{"formula": "Dy3InN", "sg": "Pm-3m", "measured": "volume 21.92 Å³/atom (diffraction)", "xc": "GGA-PBE", "volume [Å³/atom]": 22.3}
{"formula": "YHfN2", "sg": "R-3m, no. 166", "xc": "r²SCAN", "volume [Å³/atom]": 12.9}
{"formula": "Cr2SiO4", "sg": "Fddd, no. 70", "measured": "volume 10.89 Å³/atom (diffraction)", "xc": "HSE", "volume [Å³/atom]": 11.2}
{"formula": "Bi2SnO2F4", "sg": "Cmcm", "xc": "GGA-PBE", "volume [Å³/atom]": 16.9}
{"formula": "BaPt5Ge3", "sg": "Cmcm", "xc": "r²SCAN", "volume [Å³/atom]": 18.9}
{"formula": "BaSc2S4", "sg": "P2_1/m, no. 11", "xc": "r²SCAN+rVV10", "volume [Å³/atom]": 25.5}
{"formula": "CaYbO2", "sg": "R-3m, no. 166", "xc": "r²SCAN", "volume [Å³/atom]": 13.7}
{"formula": "SrCaAg", "sg": "Cmcm", "xc": "r²SCAN", "volume [Å³/atom]": 36.6}
{"formula": "tetragonal Mn2B", "measured": "volume 9.29 Å³/atom (diffraction)", "xc": "r²SCAN", "volume [Å³/atom]": 9.2}
{"formula": "HgPdS2", "sg": "I4_1/a, no. 88", "xc": "r²SCAN+rVV10", "volume [Å³/atom]": 19.9}
{"formula": "MnTc2N3", "sg": "P4/mmm, no. 123", "xc": "r²SCAN", "volume [Å³/atom]": 10.6}
{"formula": "MnOsO4", "sg": "C2/m", "xc": "r²SCAN+U", "volume [Å³/atom]": 10.8}
{"formula": "Li2AlGe", "sg": "F-43m, no. 216", "xc": "GGA-PBE", "volume [Å³/atom]": 16.4}
{"formula": "YRu3Si2", "sg": "P6/mmm, no. 191", "xc": "r²SCAN", "volume [Å³/atom]": 16.0}
{"formula": "Na2Ir(OH)6", "sg": "P-1, no. 2", "xc": "r²SCAN+rVV10", "volume [Å³/atom]": 8.6}
{"formula": "RbSbF6", "sg": "R-3, no. 148", "xc": "HSE", "volume [Å³/atom]": 25.2}
{"formula": "KCaGeSe3", "sg": "Cm, no. 8", "xc": "GGA-PBE", "volume [Å³/atom]": 30.9}
{"formula": "BiCuF6", "sg": "R-3, no. 148", "xc": "r²SCAN", "volume [Å³/atom]": 14.3}
{"formula": "LiTaO2F2", "sg": "P4/nmm, no. 129", "xc": "r²SCAN+rVV10", "volume [Å³/atom]": 10.9}
{"formula": "LiCu3Si", "sg": "R3m", "xc": "r²SCAN", "volume [Å³/atom]": 11.6}
{"formula": "Li2CuO2", "sg": "Immm, no. 71", "measured": "volume 9.80 Å³/atom (diffraction)", "xc": "GGA-PBE", "volume [Å³/atom]": 10.1}
{"formula": "Ti2Co3Si2", "sg": "R3m, no. 160", "xc": "r²SCAN", "volume [Å³/atom]": 12.5}
{"formula": "double perovskite Sr2MgReO6", "measured": "Sr2MgReO6 (I4/mmm): volume 12.30 Å³/atom (diffraction)", "xc": "r²SCAN", "volume [Å³/atom]": 12.2}
{"formula": "TlRe3Te4Cl2", "sg": "I-4m2", "xc": "r²SCAN+rVV10", "volume [Å³/atom]": 28.4}
{"formula": "Mg(PO2F2)2·2H2O", "sg": "P-1", "xc": "r²SCAN+rVV10", "volume [Å³/atom]": 10.5}
{"formula": "CoFe3Sc2O8", "sg": "Imm2, no. 44", "xc": "r²SCAN+U", "volume [Å³/atom]": 11.4}
{"formula": "Cs12Ag6F19", "sg": "P-1, no. 2", "xc": "r²SCAN", "volume [Å³/atom]": 22.9}
{"formula": "Na7Li", "sg": "Pm-3", "xc": "r²SCAN", "volume [Å³/atom]": 35.8}
{"formula": "ScCoH6", "sg": "F-43m", "xc": "GGA-PBEsol", "volume [Å³/atom]": 7.3}
{"formula": "CaPtGa", "sg": "Pnma, no. 62", "measured": "volume 20.14 Å³/atom (diffraction)", "xc": "r²SCAN", "volume [Å³/atom]": 19.8}
{"formula": "TmMn6GaGe5", "sg": "Cm", "xc": "r²SCAN", "volume [Å³/atom]": 15.4}
{"formula": "Cs2CaLuI6", "sg": "P-6m2, no. 187", "xc": "r²SCAN", "volume [Å³/atom]": 44.9}